r2SCAN gives KTe2O6 (No. 166) an atomic volume of 15.3 Å³ per atom. In experiments on KTe2O6 (C2/m), the volume is 14.34 Å³/atom (diffraction). r2SCAN gives Ag3Pb2Ge3As6 (I-43m) a magnetic moment per atom of 0.00 μB/atom. r2SCAN+rVV10 predicts that Y15Bi4Mg5AsSe15 (No. 166) has a width of the photon-energy range with indefinite permittivity of 0.00 eV, a CIE 1976 a,b chroma of 16, a CIELAB L* of 43, an a* of 6, a CIELAB yellow-blue coordinate b* of -15 and a lowest plasma energy ħω_p over all polarisations of 2.84 eV. PBEsol gives RuPt (No. 187) a heat of formation of 0.12 eV per atom.